Measurements on GeSe2 (amorphous) find an optical gap of 2.1 eV (298 K). When GeSe2 in P42/nmc, tetragonal is calculated with r2SCAN+D3(BJ), the calculated band-gap energy is 0.52 eV.
We ran PET-MAD-S 1.6 (machine-learned potential) on Hf4GaSn in P4/mcc (1 + 1 superlattice) and found that its formation enthalpy is -0.39 eV atom⁻¹.
We ran HSE06 on ZnAg2BaGe in Imm2, orthorhombic and found that its electronic density of states near the Fermi level (within about 0.4 eV) is 0.296 states/eV per atom.
We ran r2SCAN on ScIr2Ge in I4/mmm and found that its formation enthalpy is -0.71 eV atom⁻¹.
When SrCaAg in Cmcm is calculated with LDA, the electronic density of states near the Fermi level (within about 0.4 eV) is 0.862 states/eV per atom.
We ran HSE06 on BeCaSbH in P3m1, trigonal and found that its atomic volume is 17.3 Å^3/atom.
We ran MACE-MPA-0 (machine-learned potential) on ordered InSe0.5S0.5 in P4/nmm, tetragonal (superlattice with a 4 + 4 repeat) and found that its formation enthalpy is -0.41 eV atom⁻¹.
We ran PBEsol on In2NiAg in P-6m2, hexagonal and found that its B_0 is 91 GPa.
We ran HSE06 on CoCr3Nb2 in R-3m, rhombohedral (remark: doubtful: the cells may be in different spin or electronic states, so their differences needn't come from the stated change) and found that its formation enthalpy is 0.66 eV atom⁻¹.
We ran MS0 on Ga2Bi2SeS in Cm (1 + 1 superlattice) and found that its harmonic mean of the directional hole effective masses is 0.182 mₑ.
In experiments on SnNi3 (P63/mmc), the volume is 12.89 Å³/atom (diffraction). We ran r2SCAN on D019 SnNi3 and found that its atomic volume is 12.6 Å^3/atom.
When Mo2ZnMnO8 in P2, monoclinic (superlattice with a 1 + 1 repeat) is calculated with r2SCAN, the volumetric mass density is 5.497 g/cm3, the mean nearest-neighbor separation is 1.864 Å, the lattice constant a is 4.716 Å, the lattice constant b is 5.737 Å, the c lattice constant is 4.916 Å and the conventional-cell β is 90.22 °.
We ran HSE06 on WMoVSi3C6 in P3m1, trigonal (superlattice with a 2 + 2 repeat) and found that its electronic density of states near the Fermi level (within about 0.4 eV) is 0.284 states/eV per atom.
When RhSr2 in Fm-3m, cubic is calculated with r2SCAN, the atomic volume is 32.4 Å^3/atom.
When Ag2ScAlO4 in P2/m (3 + 3 superlattice) is calculated with PBEsol, the formation enthalpy is -2.14 eV atom⁻¹.
When Pd2Lu2Li2SiGe in R3m, rhombohedral (superlattice with a 1 + 1 repeat) is calculated with HSE06, the formation enthalpy is -0.82 eV atom⁻¹.